Computed values

* Cu6Sn (space group R-3m, rhombohedral): DFT-r2SCAN volumetric mass density 9.144 g/cc, mean nearest-neighbour (NN) spacing 2.458 Å, a-axis lattice constant 4.159 Å, c-axis lattice parameter 18.18 Å, mean bond length between the Sn site and its 8 nearest neighbours 2.612 Å
* ordered Zr0.5Ti0.5Se2 (space group P2/m, monoclinic): rev-vdW-DF2 average volume per atom 23.2 Å³ per atom; vs measured: volume 23.13 Å³/atom (diffraction)
* zinc-blende GaSb (space group F-43m): optB88-vdW calculated bandgap energy 0.00 eV; vs measured: band gap 0.81 eV (zincblende, 4 K)
* PtS2Se2V (space group Pm, monoclinic): HSE12s calculated bandgap energy 0.00 eV
* LaZr (space group Pm-3m, cubic): DFT-r2SCAN ΔH_f 0.32 eV/atom
* Ca5PdCd4 (space group P4/mmm): DFT-PBEsol calculated bandgap energy 0.00 eV
* Ge6Pt7Zr4 (space group Im-3m, cubic): PET-OMAD-S (machine-learned potential) shear modulus (VRH average) 41.87 GPa, aggregate Young's modulus Y (VRH) 116.2 GPa, single-crystal elastic constant C11 217.4 GPa, single-crystal elastic constant C12 150.0 GPa, single-crystal elastic constant C44 48.43 GPa, VRH Poisson's ratio 0.388
* MnRu (space group P4/mmm, tetragonal): WC electronic density of states near the Fermi level (within about 0.4 eV) 1.137 states/eV per atom, highest spin moment of any atom 1.583 μ_B
* Cl8Hg2K2Pd (space group C2/m, monoclinic): DFT-HSE06 (remark: doubtful: it includes the strain energy of another functional's geometry) ΔH_f -1.16 eV/atom
* Na3SSe3V (space group R3m, rhombohedral): DFT-PBEsol single-crystal elastic constant C33 11.31 GPa, single-crystal elastic constant C44 6.05 GPa, VRH Poisson's ratio 0.339, v_L (polycrystal) 2.549 km/s, speed of sound (shear waves, polycrystal) 1.258 km/s, Debye characteristic temperature from elastic data 120.6 K
* CrO4Rb3 (space group I-42m, tetragonal): DFT-r2SCAN ΔH_f -1.93 eV/atom
* Cd2HgMgSe4 (space group P3m1, trigonal): DFT-PBEsol calculated bandgap energy 0.29 eV
* Al8CoPt2Ru5 (space group I4/mmm, tetragonal), -2% (100) biaxial strain: CHGNet 0.3.0 (machine-learned potential) ΔE vs. the undeformed cell 7.703 meV per atom, mean in-plane stress σ_∥ (positive = tensile) -4.755 GPa
* FeIrLaSi2 (space group C2, monoclinic): DFT-PBEsol calculated bandgap energy 0.00 eV
* La5O12Pb2 (space group C2/m, monoclinic): EV93 electronic density of states near the Fermi level (within about 0.4 eV) 1.014 states/eV per atom
* ClCs2I3Zn (space group Immm, orthorhombic), constrained to the Cs2CdClI3 lattice: DFT-HSE06 calculated bandgap energy 2.82 eV
* BaLiSi (space group P63/mmc): DFT-PBEsol volumetric mass density 3.482 g/cc, mean nearest-neighbour (NN) spacing 2.970 Å, a-axis lattice constant 4.720 Å, mean bond length between the Li site and its 3 nearest neighbours 2.725 Å
* FeGe2ScZr (space group C2/m, monoclinic): MACE-MPA-0 (machine-learned potential) K_0 120 GPa
* C4H7BrINS2 (space group Cc, monoclinic), -3% strain applied along the [100] axis: rVV10 average volume per atom 13.8 Å³ per atom; vs measured: unstrained C4H7BrINS2 (Cc): volume 14.56 Å³/atom (293 K, diffraction)
* C3S8 (space group P-1, triclinic): r2SCAN+D3(BJ) calculated bandgap energy 1.57 eV
* Zn4SSeTe2 (space group C2/m): AM05 electronic density of states near the Fermi level (within about 0.2 eV) 0.245 states/eV per atom
* CCl4 (space group Fdd2, orthorhombic): DFT (LDA) (remark: doubtful: it includes the strain energy of another functional's geometry) ΔH_f -0.32 eV/atom
* BaCaGeS4 (space group P2_1/m, monoclinic), ε = -3% along [100], all other strain components zero: DFT-PBEsol m_e* 0.70 m0
* C8H2I4O4 (space group C2/m): HSE06+BSE electron–hole binding energy of the lowest direct excitonic state 1.189 eV